First-principles data

mäkinenite (NiSe) by DFT-PBEsol -> formation energy -0.33 eV per atom [measured: NiSe (phase not stated): formation enthalpy = -14.1 kcal/mol, or -0.306 eV/atom (298 K)]
CoNiSi4 [P4/mmm], (101) surface, 12.3 Å film by WC (remark: doubtful: it includes the strain energy of another functional's geometry) -> surface energy 1.60 J/m²
tetragonal NiCo$_2$Mo$_2$ [I4/mmm] by DFT (LDA) -> computed band gap 0.00 eV
trigonal Cr$_3$Ag$_2$Se$_5$STe [P31m] by DFT-PBEsol (remark: doubtful: the cell and its end members may not have kept one structure) -> energy of mixing from Ag2Cr3S6Te and Ag2Cr3Se6Te in the P-62m structure -1.135 meV/atom
hexagonal CuAl [P-6m2], (11-20) surface, film thickness 6.9 Å by DFT (LDA) -> density of states within about 0.2 eV of the Fermi level 0.344 states/eV per atom
Co4GeSi3 [Pm] by DFT (r2SCAN) -> net magnetic moment 0.23 μB per atom
orthorhombic CrNbP [Pnma] by DFT-PBE (remark: doubtful: the cell's symmetry or starting geometry may have kept it from a lower structure) -> density of states within about 0.4 eV of the Fermi level 0.786 states/eV per atom, spin polarisation near the Fermi level 17.83 %, largest spin moment on one atom 1.238 μB
monoclinic WTa [P2/m], (010) surface, film thickness 20.4 Å by DFT-PBEsol -> density of states within about 0.2 eV of the Fermi level 0.801 states/eV per atom
cubic CdSe [F-43m] by PET-MAD-S 1.6 (machine-learned potential) -> Poisson's ratio (Hill average) 0.357, longitudinal speed of sound in a polycrystal 3.525 km/s, transverse speed of sound in a polycrystal 1.662 km/s, elastic Debye temperature 181.5 K [measured: CdSe (P63mc): Poisson's ratio = 0.38 (polycrystal, 295 K, from pulse-echo speeds of sound), longitudinal speed of sound = 3.68 km/s (polycrystal, 295 K, ultrasonic pulse-echo), transverse speed of sound = 1.54 km/s (single crystal, 300 K, piezoelectrically active shear mode), Debye temperature = 181 K]
monoclinic Pd$_3$PtGe$_2$Si$_2$ [Pm] by DFT-PBEsol -> density of states within about 0.4 eV of the Fermi level 0.269 states/eV per atom
triclinic Al$_5$Mo [P-1], Zn$_{Al}$ defect (next to 9 Al and 3 Mo), 1/30 substitution by DFT (r2SCAN) -> substitution energy 0.23 eV
orthorhombic NiPdSi$_2$ [Pmc2$_1$], (010) surface, film thickness 17.8 Å by PET-OMat-S (machine-learned potential) -> surface energy 1.51 J/m²
monoclinic Zn$_5$Mg$_3$O$_8$ [Cm], Mg$_{Zn}^{0}$ defect (site 1 of 4), relative to the pure elements, supercell of 32 atoms by DFT (r2SCAN) -> formation energy -2.45 eV
monoclinic Co$_5$Ge$_2$Si$_3$ [C2/m], (100) surface, film thickness 17.9 Å by DFT-PBEsol -> density of states within about 0.2 eV of the Fermi level 0.616 states/eV per atom, spin polarisation near the Fermi level 6.44 %, largest spin moment on one atom 0.483 μB
tetragonal NiSi$_2$ [I4/mcm], (100) surface, film thickness 8.2 Å by DFT-PBE -> density of states within about 0.2 eV of the Fermi level 0.401 states/eV per atom
tetragonal CuCaF$_4$ [I4/mcm], V$_{Cu}^{0}$ defect, supercell of 24 atoms by DFT-PBE -> mean outward shift of the defect site's first shell of neighbours 0.299 Å, largest shift of a host atom 0.310 Å
TiTaC2 [Pmmn], W substituting for Ti, 1 in 8 by DFT (r2SCAN) -> density of states within about 0.4 eV of the Fermi level 0.281 states/eV per atom
Cs2NaLiSiO4 [P1] by DFT-PBE -> density 3.983 g/cm³, mean distance to the nearest neighbour 2.067 Å, lattice constant a 5.884 Å, lattice constant b 6.047 Å, lattice constant c 9.336 Å, mean distance from Li to its 4 nearest neighbours 2.090 Å
L10 PdNi [P4/mmm] by DFT-PBEsol -> volume 12.6 Å³ per atom
orthorhombic Cr$_2$Ti$_3$Hf$_3$N$_8$ [Immm] by SCAN -> density of states within about 0.4 eV of the Fermi level 0.359 states/eV per atom, spin polarisation near the Fermi level 0.22 %, largest spin moment on one atom 2.668 μB
tetragonal NbTe$_4$ [P4/mcc], (110) surface, film thickness 13.8 Å by hybrid DFT (HSE06) -> work function 3.81 eV
hexagonal WP [P-6m2] by DFT (LDA) (remark: doubtful: it includes the strain energy of another functional's geometry) -> formation energy -0.52 eV per atom
chalcopyrite GaInP$_2$ [I-42d], (110) surface, film thickness 8.0 Å by DFT-PBE -> ionization potential 5.29 eV
Ba2CaB2O6 [C2/m], (100) surface, 4.2 Å film by AM05 -> ionization potential 3.08 eV
AgCoAl [I4mm], (110) surface, 10.2 Å film by DFT-PBE (remark: doubtful: it includes the strain energy of another functional's geometry) -> surface energy 1.57 J/m²
orthorhombic MoZrSi [Fmmm], (110) surface, film thickness 8.8 Å by DFT-PBE -> mean distance to the nearest neighbour 2.604 Å, distance between the film's outermost nuclei 7.700 Å, shortest distance between two atoms 2.538 Å
ScGaAl2N4 [Pm], O substituting for N (next to 3 Al and 1 Sc), under +3% of biaxial strain in the (010) plane ({11-20} on the underlying hexagonal axes), 1 in 16 by DFT-PBEsol (remark: doubtful) -> net spin moment of the cell 0.346 μB, largest spin moment on one atom 0.029 μB
tetragonal BeSO$_4$ [I-4] by PBE0@PBE -> computed widest gap near the Fermi level 9.803 eV, computed gap between filled and empty levels 9.803 eV
tetragonal Zn$_2$SSe [P-4m2], P$_{Se}$ defect, -0.8% (001) epitaxial strain, dopant fraction 1/8 by MACE-MPA-0 (machine-learned potential) -> substitution energy 1.16 eV
hexagonal diamond Sn by DFT-PBE -> lattice constant a 4.688 Å, lattice constant c 7.703 Å, density 5.378 g/cm³, mean distance to the nearest neighbour 2.873 Å, shortest distance between two atoms other than H 2.873 Å [measured: Sn (β, I41/amd): density = 7298.4 kg/m³ (288 K)]
trigonal AgYSe$_2$ [P3m1] by DFT (LDA) -> formation energy -1.20 eV per atom
orthorhombic tridymite (SiO$_2$) [C222$_1$], (110) surface, film thickness 13.2 Å by DFT-PBE -> ionization potential 6.54 eV [measured: SiO2 (amorphous): ionisation energy = 9.4 eV]